First-principles data

| Compound | Symmetry | Case | experiment | Method | Remark | Result |
|---|---|---|---|---|---|---|
| Au3AgO2 | R-3m, No. 166 | +1.5% biaxial strain in the (0001) plane | - | revPBE | - | orientationally averaged effective hole mass (harmonic average) 0.457 m_e; total energy per atom referenced to zero strain 1.933 meV atom⁻¹; ⟨σ_∥⟩ (tension positive) 0.902 GPa |
| MoNbC | P4/nmm, No. 129 | - | - | r2SCAN | - | average volume per atom 13 A^3/atom |
| indium antimonide-I | - | - | Knoop hardness 2.2 GPa (sphalerite, 25 g load), longitudinal speed of sound 3.59 km/s (293 K), transverse speed of sound 1.91 km/s (293 K), Debye temperature 200 K (calorimetric, limit at 0 K) | PBEsol+D3(BJ) | - | Vickers hardness H_V from an empirical formula 3.233 GPa; speed of sound (longitudinal, polycrystalline) 3.603 km/s; v_t (polycrystal) 1.925 km/s; Debye temperature from elastic wave velocities 197.6 K |
| aluminum sulfide (Al2S3) | R3, No. 146 | - | Al2S3 (wurtzite, P63mc): density 2.55 g/cm³ | PBEsol | - | calculated density 2.384 g cm⁻³; average nearest-neighbor distance 2.215 angstrom; lattice constant a 6.335 angstrom; length of lattice vector c 18.05 angstrom; mean radius of the first coordination shell around the sulfur site 2.293 angstrom |
| VAsBr | Cmmm, No. 65 | at 2 GPa | - | PBEsol | - | average volume per atom 20 A^3/atom |
| ZnTe | F-43m | -1.5% biaxial strain in the (001) plane, other dimensions held | - | PBE+D3 | - | total energy per atom referenced to zero strain 4.517 meV atom⁻¹; ⟨σ_∥⟩ (tension positive) -1.730 GPa |
| Hg3S2Se | Cm | - | - | r2SCAN | doubtful: it includes the strain energy of another functional's geometry | E_form -0.2 eV atom⁻¹ |
| CsRbBa2I6 | P4/mmm | at 2 GPa | - | PBEsol | - | lattice constant a 6.391 angstrom; length of lattice vector c 12.78 angstrom; calculated density 3.989 g cm⁻³; average nearest-neighbor distance 3.457 angstrom; average of the 6 shortest interatomic distances from the Ba site 3.196 angstrom |
| AgCdPO4 | Cmcm, No. 63 | -1.5% biaxial strain in the (001) plane | - | PBE | - | electron effective mass 0.33 m_e |
| ordered Ta0.5Nb0.5C | P-6, No. 174 | - | - | r2SCAN+rVV10 | doubtful: it includes the strain energy of another functional's geometry | E_form -0.2 eV atom⁻¹ |
| InCa3 | Fm-3m, No. 225 | +0.75% biaxial strain in the (111) plane | - | PBE | - | average volume per atom 33 A^3/atom |
| ordered Sc0.5Al0.5N | P4/mmm, No. 123 | -1% biaxial strain in the (110) plane | - | PBE | - | ε_⊥ (normal to the (110) plane) 0.672 % |
| W2HfN3 | P2/m, No. 10 | - | - | PBEsol | - | average DOS within approximately ±0.4 eV of the Fermi level 0.512 states/eV per atom |
| B31 manganese phosphide | - | -1.5% uniaxial strain along [010] | unstrained MnP (Pnma): ordered moment 1.29 μB (for Mn) | PBE | - | average DOS within approximately ±0.2 eV of the Fermi level 0.558 states/eV per atom; spin polarisation near the Fermi level -44.93 %; maximum site-projected spin moment 1.442 μB; total energy per atom referenced to zero strain 1.622 meV atom⁻¹; uniaxial stress σ (positive in tension) -2.515 GPa |
| ZnCdMg2O4 | P4mm, No. 99 | - | - | SevenNet-l3i5 (machine-learned potential) | - | E_form -1.9 eV atom⁻¹ |
| Ti7CN6 | R-3m | -1.2% uniaxial strain along [0001] | - | PBE | - | strain averaged over the two transverse directions 0.303 % |
| VYO3 | Imma, No. 74 | +1% uniaxial strain along [010] | - | CHGNet 0.3.0 (machine-learned potential) | - | total energy per atom referenced to zero strain 0.257 meV atom⁻¹; uniaxial stress σ (positive in tension) 0.721 GPa |
| Li2MnTa3O8 | R3m | +2% uniaxial strain along [0001] | - | PBEsol | - | magnetization M 0.3 Bohr magnetons per atom |
| AlBaGeH | P3m1, No. 156 | -0.75% uniaxial strain along [0001] | unstrained AlBaGeH (P3m1): a = 4.345, c = 5.216 Å (300 K, diffraction) | PBEsol | - | lattice constant a 4.334 angstrom; length of lattice vector c 5.051 angstrom; calculated density 4.810 g cm⁻³; average nearest-neighbor distance 2.148 angstrom; shortest Al–neighbor distance in the first coordination shell 1.741 angstrom; maximum first-shell bond length around aluminum 1.741 angstrom |
| delta′-Ti2N | I41/amd | +1% biaxial strain in the (001) plane | - | GFN1-xTB (tight binding) | - | total energy per atom referenced to zero strain 1.562 meV atom⁻¹; ⟨σ_∥⟩ (tension positive) 1.942 GPa |
| L12 Fe3Ni | Pm-3m | -0.5% uniaxial strain along [001] | - | PBEsol | - | calculated density 8.927 g cm⁻³; average nearest-neighbor distance 2.457 angstrom; shortest Ni–neighbor distance in the first coordination shell 2.457 angstrom; maximum first-shell bond length around nickel 2.465 angstrom; strain averaged over the two transverse directions 0.193 % |
| ordered Cd0.5Zn0.5Te | P-4m2, No. 115 | - | - | PBE | - | average volume per atom 33 A^3/atom |
| Li2AsPS6 | Cm, No. 8 | +3% biaxial strain in the (100) plane | - | r2SCAN | - | lattice constant a 11.46 angstrom; unit-cell parameter b 7.250 angstrom; length of lattice vector c 6.818 angstrom; calculated density 2.293 g cm⁻³; average nearest-neighbor distance 2.166 angstrom; shortest As–neighbor distance in the first coordination shell 2.101 angstrom |
| Y2CoSb2 | P63/mmc | - | - | PBE | - | lattice constant a 4.442 angstrom; length of lattice vector c 14.20 angstrom |
| beryllium (Be) | P63/mmc, No. 194 | +1.6% biaxial strain in the (0001) plane | - | PBEsol | doubtful | total energy per atom referenced to zero strain 4.186 meV atom⁻¹ |
| ordered In0.75Ga0.25P | P-43m, No. 215 | -3.6% uniaxial strain along [110] | - | PBE+D3(BJ) | - | average volume per atom 24 A^3/atom |
| VTiHfN3 | P3m1, No. 156 | +1.6% biaxial strain in the (11-20) plane | - | PBE | doubtful | ε_⊥ (normal to the (11-20) plane) -1.073 % |
| CdBaAsF | P4/nmm, No. 129 | - | - | optB88-vdW | - | calculated minimum direct band gap 1.043 eV |
| CdInAlO4 | R3m | - | - | PET-OMat-S+D3(BJ) (machine-learned potential) | - | average volume per atom 12 A^3/atom |
| tantalum nitride (TaN) | P63/mmc, No. 194 | - | - | PBE | - | elastic stiffness constant C33 635.1 GPa; elastic stiffness constant C44 209.9 GPa; Poisson's ratio from the Hill-averaged bulk and shear moduli 0.237; speed of sound (longitudinal, polycrystalline) 6.436 km/s; v_t (polycrystal) 3.779 km/s; Debye temperature from elastic wave velocities 565.3 K |
| AlGa6P2As5 | R3m, No. 160 | -2% uniaxial strain along [0001] | - | PBEsol | - | orientationally averaged effective hole mass (harmonic average) 0.146 m_e; total energy per atom referenced to zero strain 3.955 meV atom⁻¹; uniaxial stress σ (positive in tension) -2.784 GPa |
| CuAg2Co | Pmm2, No. 25 | at 9 GPa | - | PBE | - | average DOS within approximately ±0.2 eV of the Fermi level 0.880 states/eV per atom; spin polarisation near the Fermi level -65.09 %; maximum site-projected spin moment 1.556 μB |